Simulation summary

Compound & Symmetry & Case & Functional & Result & measured \\
\hline
trigonal KNaZn$_{2}$As$_{2}$ & P-3m1, No. 164 & - & r2SCAN+rVV10 & D$_{calc}$ 4.06 g/cm^3; decomposition energy (negative if stable) 3 meV atom⁻¹; energy of cohesion 2.48 eV atom⁻¹ & - \\
MgPd2Sn & Fm-3m & (211) surface & DFT-r2SCAN & surface formation energy 1.15 J/m^2 & - \\
marcasite iron ditelluride & - & temperature: 300 & Boltzmann equation in r2SCAN & Tr(κ$_{L}$)/3 (r2SCAN, T = 300 K) 18.41 W/(m K); lattice contribution to the thermal conductivity along the least conducting axis at 300 K, calculated by solving the BTE with the r²SCAN functional 17.49 W/(m K); max/min LTC anisotropy at 300 K (DFT-r2SCAN + BTE) 1.11; average phonon broadening relative to mode frequency at 300 K from the BTE with the r2SCAN functional 0.40 %; Wigner coherence term as a fraction of the total lattice thermal conductivity at 300 K (r2SCAN, Boltzmann transport) 0.00 % & thermal conductivity 3.36 W/(m K) (polycrystal, 300 K, measured total) \\
monoclinic RbBiO$_{2}$ & C2/c, No. 15 & - & r2SCAN+rVV10 & cell volume per atom 20.5 A^3/atom & - \\
Li2Zn2InGaP4 & P3m1 & - & DFT-HSE06 & cell volume per atom 18.3 A^3/atom & - \\
tetragonal HfTaW$_{3}$C$_{2}$ & I4mm, No. 107 & - & r2SCAN, intrinsic part, bands filled at 300 K & unconventional spin Hall conductivity (r²SCAN, spin polarisation along the spin flow) 163 ħ/e S/cm; intrinsic spin Hall conductivity calculated with r²SCAN -402 ħ/e S/cm & - \\
cubic nitrogen oxide trifluoride & Pa-3, No. 205 & element: F & BSE on r2SCAN & E$_{CBM}$ − E$_{peak}$ for the first F K-edge XANES peak (BSE) 7.1 eV; X-ray linear dichroism (XLD) at the fluorine K edge 0.00 Mb & - \\
cubic RbNa$_{2}$Bi & Fm-3m, No. 225 & - & r2SCAN+rVV10 & magnetization M 0.00 μ_B/atom & - \\
orthorhombic CuGe$_{2}$P$_{3}$ & Imm2, No. 44 & (011)-oriented surface & DFT-r2SCAN & surface formation energy 0.84 J/m^2 & - \\
rhombohedral platinum ditelluride & R-3m, No. 166 & spin-orbit: if heavy & Ziman's formula (on r2SCAN's electron-phonon coupling, with PBEsol's spin-orbit correction) & phonon-limited TCR at 300 K (r2SCAN, including any SOC correction) 0.350 % per K & - \\
NiAs-type scandium monotelluride & P6$_{3}$/mmc, No. 194 & - & DFT-r2SCAN & cell volume per atom 25.7 A^3/atom & - \\
trigonal Tm$_{6}$C$_{2}$O$_{2}$N & P-3m1, No. 164 & - & DFT-r2SCAN & D$_{calc}$ 10.41 g/cm^3; decomposition energy (negative if stable) 35 meV atom⁻¹; Fermi-level density of states 0.28 per eV per atom & - \\
tetragonal Ga$_{4}$GeS$_{4}$ & I-4, No. 82 & - & DFT-HSE06 & computed minimum direct band gap 2.85 eV & - \\
tetragonal La$_{2}$NiN$_{2}$ & I4/mmm, No. 139 & - & DFT-r2SCAN & B$_{0}$ 118 GPa & - \\
monoclinic LaBiO$_{4}$ & C2/c, No. 15 & temperature: 300 & DFT-HSE06 & lattice thermal conductivity along the c axis at 300 K (BTE, HSE06) 2.69 W/(m K) & - \\
tetragonal Hf$_{3}$TiNi$_{4}$Ge$_{4}$ & I-42m, No. 121 & - & DFT-r2SCAN & magnetization M 0.00 μ_B/atom & - \\
trigonal GaAlF$_{6}$ & P312, No. 149 & temperature: 300 & DFT-HSE06 & largest principal value of the lattice thermal conductivity tensor at 300 K (HSE06, phonon BTE) 18.44 W/(m K); isotropic average of κ$_{l}$ at 300 K in the absence of isotopic disorder (HSE06 Boltzmann transport calculation) 14.31 W/(m K); four-phonon scattering fraction for heat-carrying phonons at 300 K (BTE, HSE06) 4.3 %; MFP below which phonons contribute 50% of κ$_{lat}$ at 300 K (HSE06, BTE) 48.7 nm; aa component of the lattice thermal conductivity tensor at 300 K (phonon Boltzmann equation, DFT-HSE06) 12.16 W/(m K); κ$_{L}$ along b at 300 K (BTE, HSE06) 12.16 W/(m K) & - \\
rhombohedral DyGa$_{3}$ & R-3m, No. 166 & - & DFT-r2SCAN & B$_{0}$ 78 GPa & - \\
hexagonal W$_{6}$MoTe$_{14}$ & P6$_{3}$/m, No. 176 & - & DFT-HSE06 & magnetization M 0.00 μ_B/atom & - \\
Pt2TiO6 & Pbcn & - & r2SCAN+U, at 300 K with vibrations & V(300 K) from r2SCAN+U including phonons 10.70 A^3/atom & - \\
MgZn3O4 & Pm-3m & temperature: 300 & DFT-HSE06 & lattice thermal conductivity along the c axis at 300 K (BTE, HSE06) 12.43 W/(m K) & - \\
triclinic CsB$_{12}$N$_{12}$(N$_{3}$) & P1, No. 1 & - & DFT-r2SCAN & cell volume per atom 11.8 A^3/atom & - \\
K2LiVO4 & C2/m & - & DFT-r2SCAN & magnetization M 0.00 μ_B/atom & - \\
Mg5ZnSn6Sb12 & I-4 & - & DFT-HSE06 & computed VBM–CBM gap 0.84 eV & - \\
tetragonal CsCuSiS$_{4}$ & I4/mcm, No. 140 & element: Cu & harmonic phonons in HSE06 (as a correction to r2SCAN's) & wavenumber of the lowest-lying q = 0 optical phonon at the HSE06 level (negative for an unstable mode) 28 cm-1; ω$_{max}$(Γ) (HSE06, no LO-TO splitting) 612 cm-1; lowest phonon frequency at cell-doubling wavevectors (HSE06, negative if imaginary) 20 cm-1; HSE06 imaginary soft-mode frequency (most negative value, 0 if none) 0 cm-1; HSE06 maximum phonon frequency ω$_{max}$ 625 cm-1; average phonon frequency (HSE06) 230 cm-1 & - \\
tetragonal hafnium sesquioxide & P-4m2, No. 115 & (100)-oriented surface & DFT-r2SCAN & E$_{vac}$ − E$_{F}$ 3.09 eV & - \\
TiV2O4 & Fd-3m & gap: HSE06, wavelength: 589, thickness: 30 & r2SCAN+U & computed Kane energy parameter of the lowest vertical band-to-band transition 0.01 eV & - \\
cubic Ni$_{4}$Zn$_{3}$Al & Im-3m, No. 229 & - & DFT-r2SCAN & E$_{form}$ -0.34 eV atom⁻¹ & - \\
monoclinic Ti$_{3}$V$_{2}$O$_{11}$ & C2/c, No. 15 & - & r2SCAN+U & E$_{form}$ -2.82 eV atom⁻¹ & - \\
tetragonal PtSnO$_{4}$ & P-42$_{1}$m, No. 113 & - & DFT-r2SCAN & cell volume per atom 11.5 A^3/atom & - \\
trigonal ScWMoB$_{6}$ & P3m1, No. 156 & - & DFT-r2SCAN & magnetization M 0.00 μ_B/atom & - \\
trigonal YIn$_{5}$N$_{6}$ & P31m, No. 157 & - & DFT-r2SCAN & modulus of rigidity 49 GPa; modulus of elasticity in tension 130 GPa & - \\